With HSE06@PBE, we obtain for MgGeO3 (space group R32, #155) (-1.6% (11-20) biaxial strain) a calculated E_g^dir of 5.118 eV. As measured, unstrained MgGeO3 (Pbca) has an optical gap of 5.68 eV (polycrystal, 295 K, diffuse reflectance).
With DFT (LDA), we obtain for MnNiP (space group P-62m, #189) an electronic density of states near the Fermi level (within about 0.2 eV) of 0.665 states/eV per atom, a spin polarization ratio near the Fermi energy of -61.61 % and a largest atomic spin magnetic moment of 2.214 Bohr magnetons.
Calculations on LiAuIn2Se4 (space group I-4, #82) with DFT-PBE yield a conduction-band effective mass of 0.06 m₀.
Calculations on CuGaPCl (space group I212121, #24) with PET-OMAD-S (machine-learned potential) yield a V/N of 20.2 Å3/atom.
With DFT-PBEsol, we obtain for wurtzite CdS (space group P63mc) (-1.2% uniaxial strain along [0001]) an energy relative to the unstrained structure of 0.721 meV/atom and a uniaxial stress (tension positive) of -0.770 GPa.
Calculations on KAg3O2 (space group P-3m1) with DFT-PBEsol yield a harmonic mean of the directional hole effective masses of 0.750 m₀.
With DFT-HSE06, we obtain for NiNb2O6 (space group P42/mnm, #136) a magnetization M of 0.22 μB/atom.
Calculations on ordered Sc0.5In0.5N (space group Cm, #8) with DFT-PBE (remark: doubtful: it includes the strain energy of another functional's geometry) yield an E_form of -0.76 eV/atom.
With DFT-PBEsol, we obtain for ordered ZnS0.5Se0.5 (space group P3m1, #156) (0.5 GPa) a static dielectric constant of 9.4.
With PET-OMat-S (machine-learned potential), we obtain for Sc3RuC4 (space group Immm, #71) a V/N of 11.6 Å3/atom. As measured, it has a volume of 11.51 Å³/atom (293 K, diffraction).
With DFT-r2SCAN, we obtain for BaCa2Ti3O9 (space group Cmmm) a V/N of 11.9 Å3/atom.
Calculations on KLaZr2O6 (space group I-42m, #121) (4.5 GPa) with DFT-HSE06 yield a calculated VBM–CBM gap of 5.57 eV.